According to HSE06, NaLi₃Be₂Te₃S in Cm has a volumetric mass density of 3.733 g/cc, a nearest-neighbor distance averaged over all atoms of 2.460 angstrom, a unit-cell parameter a of 12.89 angstrom, a unit-cell edge length b of 5.919 angstrom, a length of lattice vector c of 6.328 angstrom and a conventional unit-cell parameter β of 118.5 °.
According to r2SCAN, CaSnP₂ (calcium tin phosphide) in I4̄2d has a volumetric mass density of 3.401 g/cc, a nearest-neighbor distance averaged over all atoms of 2.593 angstrom, a unit-cell parameter a of 6.826 angstrom, a length of lattice vector c of 9.251 angstrom and a mean P-site bond distance (CN = 2) of 2.499 angstrom.
According to PBEsol, YTiGe (yttrium titanium germanide) in P4/nmm has a volumetric mass density of 5.695 g/cc, a nearest-neighbor distance averaged over all atoms of 2.795 angstrom, a unit-cell parameter a of 4.012 angstrom, a length of lattice vector c of 7.587 angstrom and a mean Ti-site bond distance (CN = 8) of 2.780 angstrom. Measurements on YTiGe (P4/nmm) find a = 4.034, c = 7.6 Å (powder X-ray diffraction).
At the r2SCAN level, HfTaNbSi₆ (hafnium tantalum niobium silicide) in P2 shows a volumetric mass density of 7.671 g/cc, a nearest-neighbor distance averaged over all atoms of 2.590 angstrom, a unit-cell parameter a of 4.825 angstrom, a unit-cell edge length b of 6.644 angstrom, a length of lattice vector c of 4.825 angstrom and a conventional unit-cell parameter β of 119.7 °.
At the HSE06 level, Mg₂ZrTiO₆ (magnesium zirconium titanium oxide) in C2/m shows a volumetric mass density of 4.325 g/cc, a nearest-neighbor distance averaged over all atoms of 1.973 angstrom, a unit-cell parameter a of 9.135 angstrom, a unit-cell edge length b of 5.536 angstrom, a length of lattice vector c of 5.151 angstrom and a conventional unit-cell parameter β of 123.3 °.
At the r2SCAN level, BeZn₂S₂Te in Imm2 shows a volumetric mass density of 4.472 g/cc, a nearest-neighbor distance averaged over all atoms of 2.313 angstrom, a unit-cell parameter a of 3.852 angstrom, a unit-cell edge length b of 3.890 angstrom, a length of lattice vector c of 16.43 angstrom and a mean Be-site bond distance (CN = 4) of 2.315 angstrom.
At the r2SCAN level, YLu₅Al₂O₂ (yttrium lutetium aluminum oxide) in I4/mmm shows a volumetric mass density of 8.947 g/cc, a nearest-neighbor distance averaged over all atoms of 2.480 angstrom, a unit-cell parameter a of 6.462 angstrom, a length of lattice vector c of 9.330 angstrom, a mean bond length at the Y site for 2-fold coordination of 2.403 angstrom and a mean bond length at the Lu site for 2-fold coordination of 2.281 angstrom.
At the HSE06 level, Ca₄Ga₆O₁₃ (calcium gallium oxide) in I4̄3m shows a volumetric mass density of 3.582 g/cc, a nearest-neighbor distance averaged over all atoms of 1.932 angstrom, a unit-cell parameter a of 9.001 angstrom and a mean Ga-site bond distance (CN = 4) of 1.839 angstrom.
According to r2SCAN, the Sc-Sn compound ScSn in Cmcm has a volumetric mass density of 5.724 g/cc, a nearest-neighbor distance averaged over all atoms of 2.935 angstrom, a unit-cell parameter a of 4.245 angstrom, a unit-cell edge length b of 10.82 angstrom, a length of lattice vector c of 4.132 angstrom and a mean Sn-site bond distance (CN = 2) of 2.958 angstrom.
At the r²SCAN+rVV10 level, Sn₄Si₃GeSe₁₂ in P1 shows a volumetric mass density of 4.796 g/cc, a nearest-neighbor distance averaged over all atoms of 2.379 angstrom, a unit-cell parameter a of 7.088 angstrom, a unit-cell edge length b of 7.546 angstrom, a length of lattice vector c of 10.60 angstrom and a mean bond length at the Ge site for 4-fold coordination of 2.367 angstrom.
According to r2SCAN, IrSnS (iridium tin sulfide) in P2₁/c has a volumetric mass density of 10.06 g/cc, a nearest-neighbor distance averaged over all atoms of 2.439 angstrom, a unit-cell parameter a of 6.259 angstrom, a unit-cell edge length b of 6.200 angstrom, a length of lattice vector c of 6.274 angstrom and a conventional unit-cell parameter β of 111.5 °.
At the r2SCAN level, the Ta-Al compound TaAl₂ in P4/mmm shows a volumetric mass density of 6.158 g/cc, a nearest-neighbor distance averaged over all atoms of 2.764 angstrom, a unit-cell parameter a of 4.785 angstrom, a length of lattice vector c of 2.766 angstrom and a mean Al-site bond distance (CN = 15) of 3.465 angstrom.